Computed values

Within PBE+D3(BJ), CdI2-type SnSe$_2$ is found to have a cell parameter a of 3.847 Å and a c of 5.977 Å. As measured, SnSe2 (P-3m1) has a = 3.811, c = 6.137 Å (powder X-ray diffraction). The (11-20) surface of NbVCO (R3m) (4.6 Å film) was studied in r2SCAN meta-GGA, where its work function equals 3.58 eV. Sn substituting for Hg in CsHg2 (Fd-3m) (25% Sn) was studied in r2SCAN meta-GGA, where its cell parameter a equals 9.479 Å, its average distance from the dopant site to its 6 nearest neighbors equals 3.208 Å and its relative change in volume per atom equals -2.827 %. Within PET-OMat-S (machine-learned potential), the Ta-Ru-Co compound Ta$_2$RuCo (P4/mmm) (remark: not the ground state) is found to have a lowest q = 0 optical phonon frequency ν$_{opt}$ (minus sign if imaginary) of 62.36 cm-1. AgInTe$_2$ chalcopyrite was studied in r2SCAN meta-GGA, where its elastic modulus C$_{44}$ equals 20.17 GPa, its VRH Poisson's ratio equals 0.345, its polycrystalline longitudinal sound velocity equals 3.222 km s⁻¹, its aggregate shear-wave velocity V$_S$ equals 1.568 km s⁻¹ and its elastic Debye temperature θ$_D$ equals 161.8 K. In the lab, it shows a longitudinal speed of sound of 3.159 km/s (diamond-like, ceramic, ultrasonic resonance interference), a transverse speed of sound of 1.504 km/s (polycrystal, 295 K, ultrasonic pulse-echo) and a Debye temperature of 155.9 K (extrapolated to 0 K). Pb substituting for In (site 1 of 3) in In3AlN4 (P3m1) (1 in 12) was studied in DFT (PBEsol), where its cell parameter a equals 3.437 Å, its c equals 11.28 Å, its average distance from the dopant site to its 4 nearest neighbors equals 2.216 Å and its relative change in volume per atom equals 1.467 %. the hafnium tin selenide HfSn$_2$Se$_6$ (C2/m) was studied in PET-OMat-S+D3(BJ) (machine-learned potential), where its mean atomic volume equals 25.4 A^3/atom. Within SCAN, the (11-20) surface of PbSnS2 (R-3m) (8.4 Å film) (remark: doubtful: it includes the strain energy of another functional's geometry) is found to have a surface energy σ of 0.20 J/m^2. Within HSE06@PBE, the (100) surface of Ga$_2$AlAs$_2$Sb (Imm2) (thickness t = 8.4 Å) is found to have a theoretical E$_{gap}$ of 1.32 eV. Within r2SCAN+D3(BJ), $\mathrm{Bi_{Pt}}$ in TiPtSe$_2$Te$_2$ (P$\bar{3}$m1) (1/4 substitution) is found to have a cell parameter a of 3.779 Å, a c of 12.43 Å, an average distance from the dopant site to its 6 nearest neighbors of 2.944 Å and a relative change in volume per atom of 6.116 %. Within r2SCAN+D3(BJ), Zr$_4$Se$_3$S$_5$ (P1) is found to have a mean atomic volume of 21.4 A^3/atom. $\mathrm{Li_{i}}$[0] in Sn$_2$Ge$_7$Si (Cm) (relative to the pure elements, supercell of 30 atoms) was studied in DFT (PBEsol) (remark: doubtful: it includes the strain energy of another functional's geometry), where its ΔE$_f$ equals -0.31 eV. Within DFT (PBEsol), a free-standing 2D crystal of molybdenum rhenium sulfide MoReS$_4$ (Pmmn) (2-layer slab) is found to have a work function of 4.49 eV. $\mathrm{V_{N}}$[0] in hafnium nitride HfN (P6$_3$/mmc) (36-atom supercell) was studied in SCAN, where its density of states within about 0.4 eV of the Fermi energy equals 0.246 states/eV per atom. the manganese sulfide MnS (R$\bar{3}$m) was studied in DFT (PBEsol), where its cell parameter a equals 3.574 Å and its c equals 8.654 Å. The (100) surface of CuSbS2 (Pnma) (6.0 Å film) was studied in DFT (PBEsol), where its valence band maximum below the vacuum level equals 5.02 eV. When CuSbS2 (Pnma) is measured, the ionisation energy is 4.98 eV (surface cleaned in vacuo, no thermal treatment, Sb- and S-rich surface, XPS). A (11$\bar{2}$0)-oriented slab of thallium bismuth telluride TlBiTe$_2$ (about 11 Å thick, with lutetium in place of the outermost bismuth) was studied in PW91, where its valence band maximum below the vacuum level equals 4.47 eV. The (100) surface of Y-Pd-Pb compound Y$_2$Pd$_2$Pb (P4/mbm) (thickness t = 11.6 Å) was studied in PET-OMAD-S (machine-learned potential), where its surface energy σ equals 1.16 J/m^2. Within DFT (PBE), the (010) surface of Pt$_2$GeSi (P2$_1$/m) (thickness t = 3.7 Å) is found to have a density of states within about 0.2 eV of the Fermi energy of 0.578 states/eV per atom. $\mathrm{Sb_{Si}}$ in SiGe (Pmma) (1/16 substitution) was studied in RPBE, where its theoretical widest band gap in the vicinity of the Fermi level equals 0.389 eV and its theoretical highest occupied to lowest unoccupied eigenvalue gap equals 0.000 eV. In the lab, Si0.5Ge0.5 (alloy, amorphous) shows an optical gap of 1.43 eV (film, hydrogenated a-Si,Ge:H, about 50 at.% Ge, magnetron sputtered, Tauc plot). $\mathrm{Hg_{Ag}}$ (9-fold site) in Ag$_5$O$_6$I (R$\bar{3}$c) (1/10 substitution) was studied in TPSS (remark: doubtful: it includes the strain energy of another functional's geometry), where its ΔE$_{sub}$ equals -0.09 eV. The (10$\bar{1}$0) surface of lutetium fluoride LuF$_3$ (P$\bar{3}$m1) (thickness t = 16.5 Å) was studied in r2SCAN meta-GGA, where its CBM depth below vacuum equals 1.61 eV. rutile WO$_2$ was studied in DFT (PBEsol), where its density of states within about 0.2 eV of the Fermi energy equals 0.245 states/eV per atom. Within DFT (PBEsol), the Al-Rh-Co compound AlRhCo$_2$ (Pmmm) is found to have a density of states within about 0.2 eV of the Fermi energy of 1.420 states/eV per atom, a Fermi velocity averaged over the Fermi surface of 2.169 10⁵ m/s, a spin polarisation in the vicinity of the Fermi level of -27.15 % and a maximum local spin moment of 1.043 μB.